Calculated properties

| Formula | Symmetry | System | Functional | Result | lab value |
|---|---|---|---|---|---|
| TiWC2 | P31m | (10-10) face, 14.8 Å thick film | DFT (r2SCAN) | surface energy 1.7 J/m² | - |
| ZnIr2Mg3Si2 | P3m1 | Cu at the Mg position (CuMg) (next to 4 Ir, 4 Mg and 3 Si), 1 out of 12 | rVV10 | density of states within about 0.4 eV of the Fermi level 0.305 states/eV per atom | - |
| TiZrBa2O6 | Fm-3m | - | WC | computed widest gap near the Fermi level 2.270 eV; computed gap between filled and empty levels 2.270 eV | TiZrBa2O6 (alloy, Pm-3m): band gap 3.3 eV (diffuse reflectance) |
| Zn6Au6Ca | C2/m | Ga at the Zn position (GaZn) (site 2 of 2), 1 out of 12 | DFT (r2SCAN) | substitution energy 0.2 eV | - |